titanium tin carbide MAX phase; r2SCAN+D4; ΔHf: -0.8 eV per atom
cubic mercuric fluoride; BEEF-vdW, with its ensemble's spread; ΔHf: -1.4 eV per atom [expt.: formation enthalpy -422.6 kJ/mol, or -1.46 eV/atom (fluorite (C1), 298.15 K)]
full-Heusler Ru2VSi; MS2; average volume per atom: 13 Å³/atom
orthorhombic PbAlO(BO3) (Pnma); r2SCANh; K0: 90 GPa
tetragonal erbium phosphate (I4_1/amd); optB86b-vdW; average volume per atom: 12 Å³/atom [expt.: volume 11.73 Å³/atom (diffraction)]
bytízite (Cu3SbSe3); optB86b-vdW; cell parameter a: 7.889 Å; b lattice parameter: 10.417 Å; length of lattice vector c: 6.954 Å [expt.: a = 7.981, b = 10.604, c = 6.834 Å (powder, X-ray diffraction, on the paper's own axes)]
rock-salt ytterbium phosphide; PBE; C33: 165 GPa; C44: 25.0 GPa; C66: 25.0 GPa [expt.: C44 62 GPa (NaCl structure, single crystal, Brillouin scattering)]
orthorhombic cesium magnesium tin selenide Cs2MgSn3Se8 (P2_12_12_1); MS2; ΔHf: -0.8 eV per atom
iseite (Mn2Mo3O8); r2SCAN; cell parameter a: 5.790 Å; length of lattice vector c: 10.236 Å [expt.: a = 5.8, c = 10.242 Å (293 K, diffraction)]
orthorhombic indium vanadate; HSEsol; isotropic shear modulus: 47.5 GPa; tensile modulus (isotropic): 122 GPa; polycrystalline Poisson's ratio ν: 0.282; C11: 228 GPa; C12: 74.2 GPa; C13: 82.9 GPa
orthorhombic cesium lutetium sulfide CsLu7S11 (Cmce); r2SCAN0; computed band gap Eg: 3.8 eV
demicheleite-(I) (BiSI) (Pnma); vdW-DF2; ΔHf: -0.4 eV per atom [expt.: formation enthalpy -121.2 kJ/mol (powder, 298 K, EMF with an ionic-liquid electrolyte)]
δ-vanadium nitride; BLYP; ΔHf: -0.9 eV per atom [expt.: formation enthalpy -217.2 kJ/mol (298 K)]
Ta (Im-3m); revPBE; vL: 4.12 km s⁻¹; vT: 1.98 km s⁻¹; Debye temperature TD: 250 K [expt.: longitudinal speed of sound 4.1 km/s (polycrystal, 293 K), transverse speed of sound 2040 m/s (polycrystal), Debye temperature 230 K (calorimetric, low temperature)]
In2BP3O12 (P63/m); LDA; cell parameter a: 8.132 Å; length of lattice vector c: 7.702 Å [expt.: a = 8.17, c = 7.737 Å (293 K, diffraction)]
hexagonal Sc5Pb3 intermetallic (P6_3/mcm); r2SCAN; ΔHf: -0.6 eV per atom [expt.: formation enthalpy -490 kJ/mol (give or take 0.03, by direct synthesis calorimetry)]
pyrite-type ruthenium dioxide; optB86b-vdW; average volume per atom: 10 Å³/atom [expt.: RuO2 (P42/mnm): volume 10.45 Å³/atom (diffraction)]
CaSnO3 (Pnma); r2SCAN; cell parameter a: 5.685 Å; length of lattice vector c: 5.512 Å [expt.: a = 3.93 Å (E2_1 (perovskite type), on the paper's own axes)]
orthorhombic perovskite neodymium gallate; LDA; highest zone-centre mode frequency (LO/TO splitting included): 696 1/cm
zinc-blende CuCl (F-43m); r2SCAN+D4; isotropic shear modulus: 8.57 GPa; tensile modulus (isotropic): 24.5 GPa; polycrystalline Poisson's ratio ν: 0.431; C11: 66.2 GPa; C12: 56.3 GPa; C13: 56.3 GPa [expt.: shear modulus 8.9 GPa, Young's modulus 24.8 GPa, Poisson's ratio 0.396 (zincblende, Hill average from single-crystal stiffnesses, ultrasonic pulse), C11 45.4 GPa (cubic, single crystal, 298 K), C12 36.3 GPa (single crystal, 300 K)]
half-Heusler HfCoSb (F-43m); rev-vdW-DF2; isotropic shear modulus: 84.1 GPa; tensile modulus (isotropic): 212 GPa; polycrystalline Poisson's ratio ν: 0.261; C11: 284 GPa; C12: 80.2 GPa; C13: 80.2 GPa [expt.: Young's modulus 192 GPa (half-Heusler, polycrystal, spark plasma sintered, PEM)]
EuCdGeS4 (Ama2); LAK; spin magnetic moment of Eu: 6.88 Bohr magnetons
cubic ytterbium (Fm-3m); BLYP; cell parameter a: 5.303 Å [expt.: a = 5.46 Å (fcc, 298 K)]
vacancy-ordered layered perovskite cesium bismuth bromide, at the r2SCAN+rVV10 geometry; HSE06; computed minimum direct band gap: 3.15 eV [expt.: optical gap 2.6 eV (trigonal layered perovskite derivative, powder, UV-vis diffuse reflectance)]